Computed values

Q: What does optB88-vdW give for TiMo3N4 (P2/m, #10) ((001) biaxial strain, ε = -0.8%)?
A: The density of states within about 0.2 eV of the Fermi level is 0.422 states/eV per atom.

Task: estimate the DFT-PBEsol result for PbCaVO4 (I4mm, #107).
Answer: density of states within about 0.2 eV of the Fermi level 0.282 states/eV per atom, spin polarisation near the Fermi level 82.21 % and largest spin moment on one atom 0.802 μB

Q: What does DFT (LDA) give for WTaSeTe3 (P3m1, #156)?
A: The density of states within about 0.2 eV of the Fermi level is 0.531 states/eV per atom.

Task: estimate the DFT (r2SCAN) result for face-centered cubic copper.
Answer: density of states within about 0.2 eV of the Fermi level 0.286 states/eV per atom and mean Fermi velocity 11.62 10⁵ m/s

Q: What does DFT-PBEsol give for Nb2CN (Pmmn, #59) (under uniaxial strain of -1% in the [001] direction)?
A: The density of states within about 0.2 eV of the Fermi level is 0.413 states/eV per atom, the energy relative to the unstrained cell is 1.336 meV/atom and the uniaxial stress, positive in tension is -3.905 GPa.

Q: What does DFT-PBE give for NiPd (P63/mmc, #194)?
A: The density of states within about 0.2 eV of the Fermi level is 1.841 states/eV per atom, the mean Fermi velocity is 2.173 10⁵ m/s, the spin polarisation near the Fermi level is -78.91 %, the largest spin moment on one atom is 0.817 μB, the Drude plasma energy (mean over directions) is 5.652 eV and the Drude plasma energy (in the basal plane) is 5.782 eV.

Task: estimate the DFT-PBE result for LiHfZr2 (Pmm2, #25).
Answer: density of states within about 0.2 eV of the Fermi level 1.216 states/eV per atom

Task: estimate the DFT-PBE result for rock-salt ScSb (Fm-3m).
Answer: density of states within about 0.2 eV of the Fermi level 0.184 states/eV per atom and mean Fermi velocity 6.529 10⁵ m/s

Q: What does WC give for Au2Ag3Pd3In2 (Pm, #6) (Pm site ordering, fraction of unlike pairs = 42%)?
A: The density of states within about 0.2 eV of the Fermi level is 0.315 states/eV per atom.

Q: What does DFT-PBE give for YFe5 (P6/mmm, #191) ((0001) biaxial strain, ε = -1%)?
A: The density of states within about 0.2 eV of the Fermi level is 0.819 states/eV per atom, the spin polarisation near the Fermi level is 14.29 % and the largest spin moment on one atom is 1.981 μB.

Q: What does revPBE+D3(BJ) give for Mg2AgCd (Fm-3m, #225) (external pressure of 8 GPa)?
A: The density of states within about 0.2 eV of the Fermi level is 0.239 states/eV per atom and the mean Fermi velocity is 13.27 10⁵ m/s.

Q: What does MS2 give for NiCu5 (C2/m, #12)?
A: The density of states within about 0.2 eV of the Fermi level is 0.420 states/eV per atom.

Task: estimate the DFT-PBEsol result for CoRh4Al5 (P4/m) (at 5 GPa).
Answer: density of states within about 0.2 eV of the Fermi level 0.287 states/eV per atom

Task: estimate the DFT (r2SCAN) result for HfVNb2N4 (P2/m, #10).
Answer: density of states within about 0.2 eV of the Fermi level 0.520 states/eV per atom

Q: What does SCAN give for Co7GeSi (P3m1)?
A: The density of states within about 0.2 eV of the Fermi level is 0.667 states/eV per atom, the spin polarisation near the Fermi level is -46.61 % and the largest spin moment on one atom is 1.869 μB.

Task: estimate the DFT (LDA) result for Pd2CuPb (P-6m2, #187) (external pressure of 4 GPa).
Answer: density of states within about 0.2 eV of the Fermi level 0.519 states/eV per atom

Task: estimate the DFT-PBEsol result for Sr2AsNbO6 (P4/mmm, #123) (in the unit cell of Sr2SbNbO6).
Answer: density of states within about 0.2 eV of the Fermi level 0.061 states/eV per atom

Q: What does DFT-PBEsol give for RhCd2 (P4/mmm, #123) ((001) biaxial strain, ε = -0.8%)?
A: The density of states within about 0.2 eV of the Fermi level is 0.339 states/eV per atom, the mean Fermi velocity is 7.734 10⁵ m/s, the energy relative to the unstrained cell is 1.510 meV/atom and the mean in-plane stress, positive in tension is -1.167 GPa.

Task: estimate the DFT (LDA) result for InCuNiSn (Pmn21, #31) (in the unit cell of AgCuNiSn).
Answer: density of states within about 0.2 eV of the Fermi level 0.337 states/eV per atom

Task: estimate the DFT-PBE result for Hf3Ti2N5 (Immm, #71).
Answer: density of states within about 0.2 eV of the Fermi level 0.391 states/eV per atom

Task: estimate the DFT-PBEsol result for NaBiRu2O6 (P4mm).
Answer: density of states within about 0.2 eV of the Fermi level 0.569 states/eV per atom and spin polarisation near the Fermi level -5.49 %

Q: What does DFT (r2SCAN) give for η2-AlCu (C2/m) (+2% biaxial strain in the (001) plane)?
A: The density of states within about 0.2 eV of the Fermi level is 0.194 states/eV per atom, the energy relative to the unstrained cell is 7.566 meV/atom and the mean in-plane stress, positive in tension is 4.539 GPa.

Q: What does DFT-PBEsol give for Li2Lu (Fd-3m)?
A: The density of states within about 0.2 eV of the Fermi level is 0.822 states/eV per atom.

Task: estimate the DFT (LDA) result for Pb2ZrNbO6 (P4/mmm, #123).
Answer: density of states within about 0.2 eV of the Fermi level 0.358 states/eV per atom

Task: estimate the DFT-PBEsol result for ScTiBiAlO6 (R3, #146) (+1.6% biaxial strain parallel to (0001), zero out-of-plane strain).
Answer: density of states within about 0.2 eV of the Fermi level 0.272 states/eV per atom, spin polarisation near the Fermi level 12.99 %, largest spin moment on one atom 0.186 μB, energy relative to the unstrained cell 6.948 meV/atom and mean in-plane stress, positive in tension 6.383 GPa

Task: estimate the DFT-PBEsol result for Fe5Ni (Cmmm, #65) (under uniaxial strain of -1% in the [100] direction).
Answer: density of states within about 0.2 eV of the Fermi level 1.035 states/eV per atom, spin polarisation near the Fermi level 14.32 %, largest spin moment on one atom 2.343 μB, energy relative to the unstrained cell 0.405 meV/atom and uniaxial stress, positive in tension -1.343 GPa

Q: What does AM05 give for rock-salt hafnium monocarbide ((110) biaxial strain, ε = +3%)?
A: The density of states within about 0.2 eV of the Fermi level is 0.145 states/eV per atom.

Task: estimate the DFT (LDA) result for Fe2CoNi (P4/mmm, #123) (+1% biaxial strain parallel to (001), zero out-of-plane strain).
Answer: density of states within about 0.2 eV of the Fermi level 1.574 states/eV per atom, mean Fermi velocity 2.135 10⁵ m/s, spin polarisation near the Fermi level 39.00 %, largest spin moment on one atom 1.805 μB and energy relative to the unstrained cell 3.316 meV/atom

Q: What does SCAN give for TiIr2PtSi4 (Pm) (-3% uniaxial strain along [010], other dimensions held)?
A: The density of states within about 0.2 eV of the Fermi level is 0.455 states/eV per atom.

Q: What does DFT-PBE give for cubic zirconium monocarbide?
A: The density of states within about 0.2 eV of the Fermi level is 0.153 states/eV per atom, the mean Fermi velocity is 5.581 10⁵ m/s, the shear modulus (Hill average) is 165.1 GPa, the Young's modulus (Hill average) is 397.9 GPa, the elastic constant C11 is 469.6 GPa and the elastic constant C12 is 102.5 GPa.
In the lab, it shows a shear modulus of 166 GPa (isotropic average), a Young's modulus of 400 GPa (298 K), a C11 of 472 GPa (cubic, single crystal, 298 K) and a C12 of 100 GPa (roughly, at room temperature, from phonon dispersion curves).

Q: What does DFT-PBEsol give for LiGaTe2 (R3m) (remark: doubtful)?
A: The density of states within about 0.2 eV of the Fermi level is 0.049 states/eV per atom.

Q: What does MS2 give for NiZnSn2 (P-3m1)?
A: The density of states within about 0.2 eV of the Fermi level is 0.373 states/eV per atom and the mean Fermi velocity is 9.144 10⁵ m/s.